Calculated properties

WC run on tetragonal Be₂CdHgSe₄ (I-4) finished: average volume per atom = 21.9 Å³/atom
rev-vdW-DF2 run on r-BN, under 2 GPa finished: average volume per atom = 8.5 Å³/atom; vs lab value: BN (F-43m) at ambient pressure: volume 5.91 Å³/atom (diffraction)
MS-B86bl run on orthorhombic Co₂W (Cmcm) finished: average volume per atom = 11.8 Å³/atom
SevenNet-l3i5 (machine-learned potential) run on tetragonal CuGeInS₄ (I-4) finished: average volume per atom = 23.0 Å³/atom
HISS run on HfGaAl (Pmma) finished: average volume per atom = 17.2 Å³/atom
HISS run on tetragonal AuNiTe (P4/nmm) finished: average volume per atom = 18.1 Å³/atom
PBEsol run on orthorhombic MgP₂ (Pna2₁) (remark: doubtful: two programs disagree under PBEsol) finished: average volume per atom = 22.9 Å³/atom
r2SCAN run on Ba2CaB2Se4O2 (P-1) finished: average volume per atom = 23.7 Å³/atom
CHGNet 0.3.0 (machine-learned potential) run on CsCl-type LiPd (Pm-3m) finished: average volume per atom = 13.5 Å³/atom; vs lab value: volume 13.31 Å³/atom (diffraction)
r2SCAN run on tetragonal BrK₃O₄ (I4/mmm) finished: average volume per atom = 22.4 Å³/atom
rigid-ion Morse (force field) run on zinc-blende MgO finished: average volume per atom = 12.1 Å³/atom; vs lab value: MgO (Fm-3m): volume 9.34 Å³/atom (diffraction)
LAK run on trigonal Al₂C₂Sr (P-3m1) finished: average volume per atom = 14.2 Å³/atom